Compound, Symmetry, Case, Theory, Remark, Result, experiment
Ge3Si5, "Cmm2, #35", "+1.6% strain along the [010] axis, no transverse cell relaxation", r2SCAN, -, mean distance to the nearest neighbour 2.386 Å; shortest distance from Si to its first shell of neighbours 2.370 Å; longest distance from Si to its first shell of neighbours 2.417 Å, -
4H-zinc(II) sulfide, "P63mc, #186", (10-10) in-plane biaxial strain of +1.6%, LDA, -, electron effective mass 0.17 m_e, unstrained ZnS (hexagonal (C6v)): electron mass = 0.28 m_e (single crystal)
rutile-type magnesium difluoride, -, (001) in-plane biaxial strain of -1%, PBEsol, -, mean electronic relative permittivity 2.035; long-wavelength refractive index (mean over directions) 1.427; birefringence (extraordinary less ordinary index) 0.015, "unstrained MgF2 (P42/mnm): refractive index = 1.38 (at 500 nm), size of the birefringence = 0.012 (single crystal, at 589.3 nm); unstrained MgF2 (rutile, P42/mnm): electronic permittivity = 1.9"
PtSnS2Se2, "P2/m, #10", -, rev-vdW-DF2, -, hole mass (harmonic mean over directions) 0.251 m_e, -
β-WB, Cmcm, -, LAK, -, density of states within about 0.2 eV of the Fermi level 0.352 states/eV per atom; mean Fermi velocity 7.285 10⁵ m/s, -
NiFeSiO4, "Pnma, #62", -, PBE+U, -, formation energy -2.23 eV/atom, -
AlInO3, "R-3c, #167", -, HSE06, -, computed smallest direct gap 3.595 eV, -
FeRuBi2O6, "R3, #146", -, MACE-MPA-0 (machine-learned potential), -, lowest optical phonon at the zone centre (negative if imaginary) 75.35 cm⁻¹, -
GeSb2S4, "I-4m2, #119", -, LAK, doubtful: it includes the strain energy of another functional's geometry, formation energy -0.07 eV/atom, -
CuIn2P, "Cmcm, #63", at the lattice parameters of Na2CuP, PBEsol+D3(BJ), doubtful, density of states within about 0.2 eV of the Fermi level 0.393 states/eV per atom, -
SnZrS2Se2, "Pm, #6", -, PBE+D3(BJ), -, density 4.974 g/cm³; mean distance to the nearest neighbour 2.584 Å; lattice constant a 5.939 Å; lattice constant b 3.693 Å; lattice constant c 6.578 Å; β of the conventional cell 91.29 °, -
AlIn3As4, "R3m, #160", -, PBEsol, -, volume 26.8 Å³/atom, -
Ga2SeS, P3m1, +1% uniaxial strain along [1-100], HSE06@PBE, -, computed band gap 1.78 eV, -
copper(I) chromite, "C2/m, #12", 20 GPa, PBEsol, -, volume 9.3 Å³/atom, CuCrO2 (R-3m) at ambient pressure: volume = 10.91 Å³/atom (diffraction)
α-PbO2-type germanium oxide, -, -, PBE, -, hole mass (harmonic mean over directions) 0.616 m_e, -
NiAs-type PbPt, -, -, PBEsol, -, "density of states within about 0.2 eV of the Fermi level 0.487 states/eV per atom; mean Fermi velocity 7.935 10⁵ m/s; Drude plasma energy (mean over directions) 6.716 eV; Drude plasma energy (in the basal plane) 7.314 eV; Drude plasma energy (along c) 5.322 eV; resistivity times mean free path, ρλ (mean over directions) 9.914 10⁻¹⁶ Ω m²", -
Nb2PbLi2O7, "I4/mmm, #139", -, SevenNet-l3i5 (machine-learned potential), -, lowest optical phonon at the zone centre (negative if imaginary) -160.8 cm⁻¹, -
Ti2ZrHfN4, "Pmm2, #25", -, PBE, doubtful: it includes the strain energy of another functional's geometry, formation energy -1.62 eV/atom, -
InGa3P4, R3m, +1.5% biaxial strain in the (0001) plane, PBEsol, -, volume 21.9 Å³/atom, -
Cd5SeTe4, Imm2, -, PET-OMat-S (machine-learned potential), -, volume 35.0 Å³/atom, -
ZnMn2Se4, Fd-3m, -1.5% biaxial strain in the (001) plane, PBE, -, computed band gap 0.00 eV, -
zincblende beryllium sulphide, "F-43m, #216", uniaxial strain ε = +1.5% along [001], MACE-MPA-0 (machine-learned potential), -, volume 14.4 Å³/atom, -
CuPb2Tl2O6, "I4/mmm, #139", 7.5 GPa, PBE, -, change in volume -7.354 %, -
RuFeTe4, P2/m, +2% uniaxial strain along [010], LDA, -, lowest optical phonon at the zone centre (negative if imaginary) 109.8 cm⁻¹, -